compound, symmetry, case, theory, remark, calculated band gap [eV], expt.
In2Fe2CSe, P4mm, -, LDA, -, 0.00, -
double perovskite barium iron molybdate, -, -, r²SCAN, -, 0.00, -
WAsBr, -, nanosheet, HSE06@PBE, -, 1.40, -
CsHg4As3, P4/mmm, -, LAK, -, 0.00, -
CsCl-type RbI, Pm-3m, -, GW (G0W0 from PBE), -, 5.22, RbI (Fm-3m): optical gap 5.7 eV (lowest absorption peak)
KTi2TaO6, P4mm, pressurized to 10 GPa, GGA-PBE, not the ground state, 0.00, -
magnesite (magnesium carbonate), R-3c, -, GLLB-SC, -, 8.51, -
NaLaZr2O6, Fm-3m, -, HSE, -, 4.37, -
BaSrW2O6, Fm-3m, -, GGA-PBE, -, 0.00, -
GaB3N2P2, P3m1, -, rev-vdW-DF2, -, 0.82, -
Cu2InAlO4, C2/m, -, HSE, -, 2.34, -
Hf2Nb2CrN5, R3m, (0001) in-plane biaxial strain of -4.5%, GGA-PBEsol, -, 0.00, -
GaAlO3, Cm, (001) in-plane biaxial strain of +2.25%, HSE06@PBE, -, 4.79, "GaAlO3 (alloy, R-3c): band gap 6.45 eV (film, XPS energy-loss onset)"
TiZr2S4Se2, P-3m1, -, AM05, -, 0.00, -
ScInN2, P-4m2, -, GGA-PBE, -, 1.22, -
InBSb2, Pmma, -, HSE, -, 0.00, -
BiSb3S6, -, nanosheet, HSE06@PBE, -, 1.26, -
Ta3NbCN3, Cm, -, GGA-PBE, -, 0.00, -
Al2B4N3Sb3, P3m1, -, PBE+rVV10L, -, 0.00, -
WMoS2Te2, P-6m2, -3% uniaxial strain parallel to [1-100], rVV10, -, 0.00, -
VPtTe4, P2/m, at 2 GPa, rev-vdW-DF2, -, 0.00, -
brookite titanium dioxide, Pbca, -, HSE, -, 3.83, "band gap 3.2 eV (brookite, approximate)"
CaC2-type calcium peroxide, -, -, HSE, -, 4.98, -
TaNbCN, Cm, pressurized to 4.5 GPa, GGA-PBE, -, 0.00, -